cubic CdF2: calculated and measured properties

C11. Calculations give 200 GPa with r2SCAN0, 194.4 GPa with r2SCAN+rVV10, 181.8 GPa with GGA-PBEsol, 194 GPa with r2SCAN+D3, 204.7 GPa with LDA, 158 GPa with BLYP, 176 GPa with AM05, 183 GPa with PBE0, 189 GPa with HSE06+D3, 163.2 GPa with GGA-PBE, 182 GPa with HSE, 175 GPa with revTPSS, 155 GPa with BEEF-vdW and 190.9 GPa with r²SCAN. Measurements give 186 GPa (fluorite, single crystal, 300 K, ultrasonic), 184 GPa (fluorite, single crystal, 295 K) and 182.7 GPa.

Formation energy. Calculations give -2.157 eV/atom with SevenNet-0 (machine-learned potential), -2.179 eV/atom with GGA-PBE, -2.216 eV/atom with vdW-DF-cx, -2.37 eV/atom with RPA, on the r2SCAN structure, -2.29 eV/atom with optB86b-vdW, -2.318 eV/atom with HSE, -2.517 eV/atom with r2SCAN+D4, -2.171 eV/atom with GGA-PBEsol, -2.357 eV/atom with LDA, -2.073 eV/atom with revPBE, -2.483 eV/atom with PET-OMATPES (a learned potential that was trained on r2SCAN), at its own relaxed structure and not DFT's, -2.331 eV/atom with PBE0, -2.407 eV/atom with vdW-DF2 and -2.495 eV/atom with r²SCAN. In the lab it is -700.4 kJ/mol, or -2.42 eV/atom (formation enthalpy, 298 K, fluorine bomb calorimetry), -164.9 kcal/mol, or -2.384 eV/atom (formation enthalpy, 298 K) and -690 kJ/mol, or -2.38 eV/atom (formation enthalpy, 298 K).

LO phonon. Calculations give 394 cm⁻¹ with r2SCAN+rVV10, 385 cm⁻¹ with PBE0, 394 cm⁻¹ with r2SCANh, 351 cm⁻¹ with BLYP, 358 cm⁻¹ with GGA-PBE, 376 cm⁻¹ with B3LYP, 367 cm⁻¹ with PBE+D3, 390 cm⁻¹ with LDA, 387 cm⁻¹ with r²SCAN, 346 cm⁻¹ with revPBE, 383 cm⁻¹ with HSE, 392 cm⁻¹ with r2SCAN+D3, 395 cm⁻¹ with HSEsol and 373 cm⁻¹ with GGA-PBEsol. In the lab it is 403 cm⁻¹ (fluorite, 80 K), 380 cm⁻¹ (fluorite, 298 K), 384 cm⁻¹ (fluorite, single crystal, 295 K) and 381 cm⁻¹ (fluorite, far-IR reflectance).